First-principles data

compound; symmetry; system; theory; cell volume per atom [Å³ per atom]; measured
LiNbO3-type ReLiO3; -; -; PBE; 10.3; -
Ag3O4; Pm-3n; -; PBE; 13.9; Ag3O4 (P21/c): volume 12.84 Å³/atom (diffraction)
RhCoCa3O6; No. 15; -; r2SCAN+U; 11.9; -
Re2TiBa3O9; No. 38; -; r2SCAN+U; 13.1; -
Ga2Fe2S5; No. 164; -; r2SCAN+rVV10; 18.9; -
LuFe4Hf3O12; Cmcm; -; r2SCAN+U; 10.5; -
NbThN2; No. 62; -; r2SCAN; 13.9; -
BaRa3Si2O4; No. 11; without spin polarization; r2SCAN; 24.2; -